Computed values

| Compound | Space group | Case | observed | Theory | Remark | Result |
|---|---|---|---|---|---|---|
| CdI$_3$Na | C2/m, #12 | - | - | rVV10 | doubtful | unit-cell parameter a 15.85 Å; cell length c 10.41 Å; β (conventional cell) 99.72 ° |
| cesium bismuth bromide | P$\bar{3}$m1, #164 | under biaxial strain of -1.5% in the (0001) plane | unstrained Cs3Bi2Br9 (P-3m1): a = 7.956, c = 9.841 Å (powder XRD), density 4.65 g/cm³ | HSE06 | - | unit-cell parameter a 8.028 Å; cell length c 10.14 Å; density 4.506 g/cm3; mean nearest-neighbour (NN) spacing 3.061 Å; shortest Br–neighbor distance in the first coordination shell 2.729 Å; maximum first-shell Br–neighbour separation r$_{max}$ 2.992 Å |
| BrF$_2$Rb | R$\bar{3}$m, #166 | - | - | PBEsol | - | unit-cell parameter a 4.566 Å; cell length c 17.94 Å; density 3.129 g/cm3; mean nearest-neighbour (NN) spacing 2.188 Å; mean interatomic distance between rubidium and its 6 nearest neighbouring atoms 2.824 Å |
| palladium(II) sulfide | P4$_2$/mmc, #131 | - | PdS (P42/m): density 6.7 g/cm³ (300 K) | r2SCAN | - | unit-cell parameter a 3.496 Å; cell length c 6.164 Å; density 6.103 g/cm3; mean nearest-neighbour (NN) spacing 2.330 Å; mean interatomic distance between sulfur and its 4 nearest neighbouring atoms 2.330 Å |
| CdGaSbSe | R3m, #160 | - | - | HSE06 | - | unit-cell parameter a 4.335 Å; cell length c 21.35 Å; density 5.490 g/cm3; mean nearest-neighbour (NN) spacing 2.569 Å; shortest Sb–neighbor distance in the first coordination shell 2.645 Å; maximum first-shell Sb–neighbour separation r$_{max}$ 2.797 Å |
| PdSn2 | Fm-3m | - | - | r2SCAN | - | unit-cell parameter a 6.488 Å; density 8.364 g/cm3; mean nearest-neighbour (NN) spacing 2.809 Å; mean interatomic distance between tin and its 4 nearest neighbouring atoms 2.809 Å |
| AlGa$_2$La$_3$Y$_3$Zn$_3$ | Imm2, #44 | - | - | r2SCAN | - | unit-cell parameter a 5.205 Å; lattice parameter b 15.63 Å; cell length c 7.362 Å; density 5.799 g/cm3; mean nearest-neighbour (NN) spacing 3.162 Å |
| indium(III) antimonide | - | under biaxial strain of +4.5% in the (111) plane | unstrained InSb (F-43m): a = 6.48 Å (300 K); unstrained InSb (cubic, F-43m): density 5.775 g/cm³ (300 K) | r2SCAN | - | unit-cell parameter a 6.703 Å; density 5.233 g/cm3; mean nearest-neighbour (NN) spacing 2.847 Å; shortest Sb–neighbor distance in the first coordination shell 2.847 Å; maximum first-shell Sb–neighbour separation r$_{max}$ 2.922 Å; perpendicular strain ε$_⊥$ along the (111) normal -2.402 % |
| Ir2CoNi | C2/m | -0.75% uniaxial strain along [100] | - | r2SCAN | - | unit-cell parameter a 8.459 Å; lattice parameter b 2.650 Å; cell length c 4.620 Å; density 16.35 g/cm3; mean nearest-neighbour (NN) spacing 2.573 Å; shortest Ir–neighbor distance in the first coordination shell 2.569 Å |
| Fe3GaSi2 | P6/mmm | -1.6% biaxial strain in the (0001) plane | - | r2SCAN | - | unit-cell parameter a 4.837 Å; cell length c 3.895 Å; density 6.174 g/cm3; mean nearest-neighbour (NN) spacing 2.400 Å; shortest Si–neighbor distance in the first coordination shell 2.396 Å; maximum first-shell Si–neighbour separation r$_{max}$ 2.396 Å |
| LaMnSi | P4/nmm, #129 | - | a = 4.181 Å | r²SCAN+D3(BJ) | - | unit-cell parameter a 3.957 Å; density 5.867 g/cm3; mean nearest-neighbour (NN) spacing 2.626 Å |
| wolframite-type indium vanadate | P2/c, #13 | at 3 gigapascals | InVO4 (phase not stated) at ambient pressure: density 4.61 g/cm³ (crystalline phase) | r2SCAN | - | unit-cell parameter a 4.720 Å; lattice parameter b 5.583 Å; cell length c 4.922 Å; density 5.888 g/cm3; mean nearest-neighbour (NN) spacing 1.827 Å; average In-site bond length (8 nearest neighbors) 2.356 Å |
| ScInAl2N4 | R-3m | at 10 GPa | - | r2SCAN | - | unit-cell parameter a 3.017 Å; cell length c 29.69 Å; density 5.744 g/cm3; mean nearest-neighbour (NN) spacing 2.098 Å; shortest Al–neighbor distance in the first coordination shell 2.055 Å; maximum first-shell Al–neighbour separation r$_{max}$ 2.064 Å |
| Ga$_2$Ru | Fddd, #70 | at 4.5 gigapascals | Ga2Ru (orthorhombic TiSi2 type, Fddd): a = 8.19, c = 8.712 Å (ceramic, powder XRD, on the paper's own axes) | HSE06 | - | unit-cell parameter a 4.685 Å; lattice parameter b 8.085 Å; cell length c 8.631 Å; density 9.773 g/cm3; mean nearest-neighbour (NN) spacing 2.540 Å; shortest Ru–neighbor distance in the first coordination shell 2.540 Å |
| Al$_2$GaNiRh$_2$Ti$_3$ | Amm2, #38 | - | - | r2SCAN | - | unit-cell parameter a 3.019 Å; lattice parameter b 12.21 Å; cell length c 7.107 Å; density 6.741 g/cm3; mean nearest-neighbour (NN) spacing 2.537 Å |
| M-type lutetium tantalate | - | - | LuTaO4 (phase not stated): density 9.75 g/cm³ | PBEsol | - | unit-cell parameter a 6.878 Å; lattice parameter b 10.78 Å; cell length c 5.010 Å; density 9.930 g/cm3; mean nearest-neighbour (NN) spacing 1.955 Å; β (conventional cell) 130.9 ° |
| ordered In$_{0.8}$Ga$_{0.2}$As | Imm2, #44 | -1% uniaxial strain parallel to [100] | - | r2SCAN | - | unit-cell parameter a 4.213 Å; lattice parameter b 21.30 Å; cell length c 6.050 Å; density 5.529 g/cm3; mean nearest-neighbour (NN) spacing 2.564 Å; shortest As–neighbor distance in the first coordination shell 2.462 Å |
| In8SnPb | C2/m | -0.8% biaxial strain in the (010) plane | - | r2SCAN | - | unit-cell parameter a 27.98 Å; lattice parameter b 3.516 Å; cell length c 5.567 Å; density 7.696 g/cm3; mean nearest-neighbour (NN) spacing 3.245 Å; shortest Sn–neighbor distance in the first coordination shell 3.274 Å |
| Hf$_2$N$_2$O | I4/mmm, #139 | - | - | r2SCAN | - | unit-cell parameter a 3.981 Å; cell length c 10.82 Å; density 7.767 g/cm3; mean nearest-neighbour (NN) spacing 2.016 Å |
| wurtzite ZnO | P63mc | -1% uniaxial strain along [11-20] | unstrained ZnO (P63mc): density 5.61 g/cm³ (theoretical density); unstrained ZnO (wurtzite, P63mc): a = 3.249, c = 5.205 Å (synthetic) | r2SCAN | - | unit-cell parameter a 3.238 Å; cell length c 5.226 Å; density 5.737 g/cm3; mean nearest-neighbour (NN) spacing 1.968 Å; shortest Zn–neighbor distance in the first coordination shell 1.968 Å; maximum first-shell Zn–neighbour separation r$_{max}$ 1.976 Å |
| Mo$_2$S$_8$TaW | P3m1, #156 | - | - | r²SCAN+D3(BJ) | - | unit-cell parameter a 3.208 Å; cell length c 24.61 Å; density 6.155 g/cm3; mean nearest-neighbour (NN) spacing 2.417 Å; shortest S–neighbor distance in the first coordination shell 2.409 Å; maximum first-shell S–neighbour separation r$_{max}$ 2.439 Å |
| BaPb$_2$Te$_3$ | Immm, #71 | - | - | HSE06 | - | unit-cell parameter a 4.724 Å; lattice parameter b 6.713 Å; cell length c 14.27 Å; density 6.860 g/cm3; mean nearest-neighbour (NN) spacing 3.280 Å; mean interatomic distance between barium and its 6 nearest neighbouring atoms 3.433 Å |
| KP$_2$RbZn$_2$ | P$\bar{3}$m1, #164 | - | - | HSE06 | - | unit-cell parameter a 4.102 Å; cell length c 10.55 Å; density 3.426 g/cm3; mean nearest-neighbour (NN) spacing 2.760 Å |
| FeMn$_2$Ti$_3$ | P4/mmm, #123 | under biaxial strain of -3% in the (001) plane | - | PBEsol | - | unit-cell parameter a 2.845 Å; cell length c 8.994 Å; density 7.057 g/cm3; mean nearest-neighbour (NN) spacing 2.507 Å; shortest Fe–neighbor distance in the first coordination shell 2.506 Å; maximum first-shell Fe–neighbour separation r$_{max}$ 2.506 Å |
| Zr2TiAl | Fm-3m | - | a = 6.842 Å | PBEsol | - | unit-cell parameter a 6.748 Å; density 5.562 g/cm3; mean nearest-neighbour (NN) spacing 2.922 Å |
| Nb2C | P-3m1 | - | a = 3.128, c = 4.974 Å (Mo2C type, pseudohexagonal), density 7.85 g/cm³ (Mo2C type, x-ray) | r2SCAN | - | unit-cell parameter a 3.133 Å; cell length c 4.982 Å; density 7.754 g/cm3; mean nearest-neighbour (NN) spacing 2.197 Å; shortest Nb–neighbor distance in the first coordination shell 2.197 Å; maximum first-shell Nb–neighbour separation r$_{max}$ 2.197 Å |
| AgBaGaZn$_2$ | Imm2, #44 | at 4 gigapascals | - | r2SCAN | - | unit-cell parameter a 4.589 Å; lattice parameter b 4.652 Å; cell length c 9.916 Å; density 6.992 g/cm3; mean nearest-neighbour (NN) spacing 2.720 Å; shortest Ag–neighbor distance in the first coordination shell 2.607 Å |
| α-IrV | Cmmm, #65 | -1% uniaxial strain parallel to [100] | IrV (Cmmm): a = 5.791, b = 6.756, c = 2.796 Å (diffraction, on the paper's own axes) | r2SCAN | - | unit-cell parameter a 5.686 Å; lattice parameter b 6.761 Å; cell length c 2.815 Å; density 14.92 g/cm3; mean nearest-neighbour (NN) spacing 2.479 Å; shortest Ir–neighbor distance in the first coordination shell 2.641 Å |
| MgPb$_3$Se$_6$Sn$_2$ | C2/m, #12 | at 4 gigapascals | - | HSE06 | - | unit-cell parameter a 18.16 Å; lattice parameter b 4.155 Å; cell length c 8.361 Å; density 7.362 g/cm3; mean nearest-neighbour (NN) spacing 2.856 Å; average Se-site bond length (6 nearest neighbors) 2.947 Å |
| CdB2PbO6 | R-3 | - | - | r2SCAN | - | unit-cell parameter a 4.934 Å; cell length c 16.09 Å; density 6.422 g/cm3; mean nearest-neighbour (NN) spacing 1.549 Å; shortest B–neighbor distance in the first coordination shell 1.376 Å; maximum first-shell B–neighbour separation r$_{max}$ 1.376 Å |
| ScPt2Zn3 | P6/mmm | +1% biaxial strain in the (0001) plane | - | r2SCAN | - | unit-cell parameter a 5.154 Å; cell length c 4.256 Å; density 10.71 g/cm3; mean nearest-neighbour (NN) spacing 2.650 Å; shortest Sc–neighbor distance in the first coordination shell 2.975 Å; maximum first-shell Sc–neighbour separation r$_{max}$ 2.975 Å |
| Heusler TiCo2Al | Fm-3m | - | a = 5.849 Å | r2SCAN | - | unit-cell parameter a 5.799 Å; density 6.563 g/cm3; mean nearest-neighbour (NN) spacing 2.511 Å; shortest Co–neighbor distance in the first coordination shell 2.511 Å; maximum first-shell Co–neighbour separation r$_{max}$ 2.511 Å |